First-principles data

B20 MnGe (biaxial ε∥ = -1%, (111) plane) was studied in SevenNet-0 (machine-learned potential), where its volume equals 13.4 A^3/atom.
Ga5Al3NSb7 (space group #25) was studied in DFT-PBEsol, where its volume equals 25.8 A^3/atom.
Within PET-MAD-S 1.6 (machine-learned potential), TiSn3S4Te4 (space group C2) (-0.75% biaxial strain in the (100) plane) is found to have a volume of 27.5 A^3/atom.
Within DFT-r2SCAN, ReFe (space group #12) is found to have a volume of 12.5 A^3/atom.
Experiment gives unstrained U2BiN2 (I4/mmm) a volume of 19.37 Å³/atom (diffraction). U2BiN2 (space group #139) (biaxial ε∥ = +0.8%, (001) plane) was studied in DFT-PBEsol, where its volume equals 18.4 A^3/atom.
NaCaLuH6 (space group #174) (biaxial ε∥ = -0.8%, (11-20) plane) was studied in DFT-PBEsol, where its volume equals 10.4 A^3/atom.
In experiments on CdSe (P63mc), the volume is 28.05 Å³/atom (diffraction). sphalerite-type CdSe was studied in HSE06+D3(BJ), where its volume equals 27.7 A^3/atom.
PdNi2Ge4 (space group #166) was studied in PET-OMat-S (machine-learned potential), where its volume equals 15.6 A^3/atom.
Within DFT (LDA), CrCo4Ga3 (space group #123) is found to have a volume of 11.0 A^3/atom.
Ni2AuZn (space group #139) (biaxial ε∥ = -0.75%, (001) plane) was studied in DFT-r2SCAN, where its volume equals 12.8 A^3/atom.
Within r2SCAN+rVV10, PtSnSe3 (space group #2) (chemically ordered, C2/m) is found to have a volume of 26.8 A^3/atom.
BaAs2F8 (space group #12) was studied in PET-MAD-S 1.6+D3(BJ) (machine-learned potential), where its volume equals 14.6 A^3/atom.
Within PET-MAD-S 1.6 (machine-learned potential), RbMgNaTe2 (space group #119) is found to have a volume of 34.8 A^3/atom.
Within DFT (LDA), C10H6As4O4 (space group Fmmm) is found to have a volume of 13.4 A^3/atom.
When unstrained C14H4S12 (P-1) is measured, the volume is 15.67 Å³/atom (292 K, diffraction). Within rVV10, C14H4S12 (space group #2) (biaxial ε∥ = -2%, (001) plane) is found to have a volume of 14.8 A^3/atom.
Within vdW-DF2, ZrInAl2 (space group #123) is found to have a volume of 20.3 A^3/atom.